tetragonal lead metastannate [P4mm], fixed PbTiO₃ cell | GLLB-SC | calculated band gap 4.46 eV [observed: unstrained PbSnO3 (Fd-3m): band gap 2.8 eV (powder, UV-vis diffuse reflectance)]
monoclinic SnSiO₄ [P2], pressure: 3 GPa | HSE06@PBE | calculated band gap 4.04 eV
Cs6ZnSnS6 [Cm] | PBEsol+D3(BJ) | calculated band gap 1.98 eV
cubic Rb₈SnGeS₈ [F4̄3m] | HSE06@PBE | calculated band gap 3.16 eV
YScGaN3 [P3m1] | GW (G0W0 from PBE) | calculated band gap 1.59 eV
monoclinic Y₃InN₄ [C2/m], ordered C2/m structure with 46% unlike-atom pairs | HSE | calculated band gap 1.78 eV
MoReSe4, sheet, +0.75% uniaxial strain along a shortest lattice vector | rev-vdW-DF2 | calculated band gap 0.00 eV
CaMg2Sb2 [P-3m1] | GW (G0W0 from PBE) | calculated band gap 1.46 eV